First-principles data

A thin film exposing the (001) face of SnGeO4 (film thickness ca. 8 Å, Miller indices {101} in the underlying tetragonal lattice, Se substitution at the outermost O positions) was studied in DFT (PBEsol), where its mean NN distance equals 2.027 Å, its height difference Δz between the highest and lowest atoms equals 8.232 Å and its distance from a substituent to the closest unsubstituted atom of the slab equals 2.379 Å.
Within DFT (PBE), the (100) facet of tetragonal diiron arsenide in No. 129 (3.7 Å thick) is found to have an electronic density of states near the Fermi level (within about 0.2 eV) of 0.821 states/eV per atom, a spin polarization around the Fermi energy of -26.70 % and a maximum site-projected spin moment of 2.431 μB.
orthorhombic MoCrMg2O8 in No. 38 was studied in HSEsol (remark: doubtful: it includes the strain energy of another functional's geometry), where its excess enthalpy over a mechanical mixture of Cmcm MgCrO4 and Cmcm MgMoO4 equals 5.695 meV atom⁻¹.
Neutral oxygen in an interstitial position in trigonal WNbSe3Te in No. 156 (24-atom cell, chemical potentials of the pure elements) was studied in PBE+D3(BJ), where its E_f equals -0.73 eV.
Within DFT (r2SCAN), a neutral silver vacancy (site 2 of 3) in monoclinic Sn2Cu3Ag3 in No. 6 (supercell size: 32 atoms) is found to have an electronic density of states near the Fermi level (within about 0.4 eV) of 0.271 states/eV per atom.
Within DFT (PBE), the (10-10) facet of wurtzite aluminum arsenide (7.0 Å thick) is found to have a calculated lowest direct bandgap of 1.700 eV. As measured, bulk AlAs (zinc blende, F-43m) has a smallest direct gap of 2.9 eV (photoresponse of surface barrier contact).
The (010) facet of orthorhombic In4AuPdSb4 in No. 21 (5.9 Å thick) was studied in DFT (PBEsol), where its mean NN distance equals 2.782 Å, its height difference between the highest and lowest nuclei in the film equals 3.274 Å and its min. internuclear distance equals 2.721 Å.
Ruthenium at the iridium position (next to 3 Ga and 6 Th) in trigonal GaIrTh in No. 157 (1 out of 9) was studied in DFT (r2SCAN), where its energy of substitution equals 1.01 eV.